Calculated properties

tetragonal Pb₂AlNbO₆ (lead aluminum niobium oxide) (space group P4/mmm) | LDA | lattice constant a: 3.915 Å | lattice constant c: 7.736 Å | density: 8.828 g/cm³ | mean distance to the nearest neighbour: 2.065 Å | shortest distance from Al to its first shell of neighbours: 1.900 Å | longest distance from Al to its first shell of neighbours: 1.957 Å
triclinic HoMn₆S₈ (holmium manganese sulfide) (space group P1) | PBE | volume: 15.9 Å³ per atom
trigonal PbSi₇C₄Ge₄ (space group P3m1) | PBEsol | lattice constant a: 3.265 Å | lattice constant c: 26.79 Å | density: 4.985 g/cm³ | mean distance to the nearest neighbour: 2.096 Å | shortest distance from Pb to its first shell of neighbours: 3.017 Å | longest distance from Pb to its first shell of neighbours: 3.265 Å
hexagonal intermetallic NiPd (space group P6̄m2) | MACE-MPA-0 (machine-learned potential) | elastic constant C44: 56.54 GPa | Poisson's ratio (Hill average): 0.329 | longitudinal speed of sound in a polycrystal: 4.988 km/s | transverse speed of sound in a polycrystal: 2.519 km/s | elastic Debye temperature: 354.2 K
trigonal Mo₂W₂S₇Se (space group P3m1), -1.5% biaxial strain in the (0001) plane | GFN1-xTB (tight binding) | mean electron effective mass: 1.20 electron masses
orthorhombic CaMgFe₄O₈ (calcium magnesium iron oxide) (space group Pmn2₁) | PBE+U | net magnetic moment: 0.00 μB per atom
clinoenstatite (MgSiO3) (space group P21/c), +1.12% shear strain between [010] and [001] | PBE | energy relative to the unstrained cell: 0.313 meV/atom | shear stress: 0.823 GPa
C40 CrSi₂, at 1.5 GPa | PBE | lattice constant a: 4.393 Å | lattice constant c: 6.346 Å | density: 5.080 g/cm³ | mean distance to the nearest neighbour: 2.466 Å | shortest distance from Cr to its first shell of neighbours: 2.467 Å | longest distance from Cr to its first shell of neighbours: 2.540 Å [observed: CrSi2 (C40, P6222) at ambient pressure: density = 4910 kg/m³; CrSi2 (γ hP9, P6222) at ambient pressure: a = 4.42 Å]
rhombohedral GeSi₄ (space group R3m) | PET-OMat-S (machine-learned potential) | formation energy: 0.01 eV per atom
cubic VSi₃ (vanadium silicide) (space group Pm3̄n) | r2SCAN (remark: doubtful) | spin polarisation near the Fermi level: -61.49 %
Co2ZrTiO6 (space group R3) | PBE | formation energy: -2.16 eV per atom
tetragonal WS₃ (tungsten sulfide) (space group P4/ncc) | vdW-DF-C09 | calculated band gap: 0.80 eV
RbFe2Bi2 (space group I4/mmm), spins alternating (001) planes | PW91 | net magnetic moment: 0.00 μB per atom
cubic perovskite ZrBaO₃, -2.25% biaxial strain in the (001) plane | PBE | energy relative to the unstrained cell: 17.36 meV/atom | mean in-plane stress, positive in tension: -8.300 GPa
rhombohedral SnCu₃CdSiO₈ (space group R3m) | PBEsol (remark: doubtful: the gap is so narrow that the bands may be inverted) | hole mass (harmonic mean over directions): 1.863 m_e
Ge2STe (space group Cm), -2% biaxial strain in the (001) plane | GLLB-SC (remark: doubtful) | hole mass (harmonic mean over directions): 0.402 m_e
MgCoMo2O8 (space group C2/m) | PBE+U | calculated gap between filled and empty bands at the mesh's k-points, which can be wider than the band gap (0 if under 0.1 eV): 2.90 eV
BiSbSe3, sheet | HSE06@PBE | electron affinity: 4.88 eV
BiInSb2Te6 (space group R3m) | MACE-MPA-0 (machine-learned potential) (remark: doubtful: it includes the strain energy of another functional's geometry) | formation energy: -0.22 eV per atom
tetragonal Au₅HCl₄ (space group I4/mmm), at 1.5 GPa | r2SCAN+D3(BJ) | lattice constant a: 10.45 Å | lattice constant c: 4.047 Å | density: 8.483 g/cm³ | mean distance to the nearest neighbour: 2.181 Å | shortest distance from Cl to its first shell of neighbours: 2.425 Å | longest distance from Cl to its first shell of neighbours: 2.425 Å
cubic La₃BePS₄ (space group P4̄3m), -1% biaxial strain in the (001) plane | PBEsol | density: 4.372 g/cm³ | mean distance to the nearest neighbour: 2.439 Å | shortest distance from S to its first shell of neighbours: 2.078 Å | longest distance from S to its first shell of neighbours: 2.078 Å | strain normal to the (001) plane: 1.145 %
monoclinic Co₂SiWO₇ (space group Cm) | PBE (remark: doubtful) | mean electron effective mass: 5.85 electron masses
orthorhombic GaAlP₂ (gallium aluminum phosphide) (space group Pmc2₁) | PBE | volume: 20.9 Å³ per atom
InGa2P2As (space group P3m1), at 6 GPa | PBEsol | volume: 21.1 Å³ per atom
tetragonal SnSi₄C₅ (space group I4̄m2) | PBE+D3(BJ) | calculated band gap: 1.14 eV
NaCuSc2Te4 (space group P4/mmm) | AM05 | volume: 25.1 Å³ per atom
orthorhombic intermetallic MnFe₂Ni₅ (space group C222), +3% biaxial strain in the (001) plane, other dimensions held | LDA | density of states within about 0.2 eV of the Fermi level: 0.996 states/eV per atom | spin polarisation near the Fermi level: -43.38 % | largest spin moment on one atom: 2.915 μB
orthorhombic W₃MoO₁₂ (tungsten molybdenum oxide) (space group Pmm2), +0.8% biaxial strain in the (001) plane | PBEsol | longest distance from W to its first shell of neighbours: 1.907 Å | strain normal to the (001) plane: -0.709 %
10H-SiC (space group P3m1), -1% uniaxial strain along [0001] | Vashishta (force field) | volume: 10.3 Å³ per atom [observed: unstrained SiC (P3m1): volume = 10.34 Å³/atom (diffraction)]
orthorhombic MgCaAsI (space group Pmm2), +3% biaxial strain in the (001) plane | AM05 | volume: 37.0 Å³ per atom
tetragonal intermetallic LiAg₂Al (space group P4/mmm), P4/mmm order with 67% unlike pairs | r2SCAN | density: 6.708 g/cm³ | mean distance to the nearest neighbour: 2.719 Å
Cd4SSeTe2 (space group Pm), +0.5% uniaxial strain along [010] | PBE | longest distance from Te to its first shell of neighbours: 2.859 Å | mean transverse strain: -0.165 %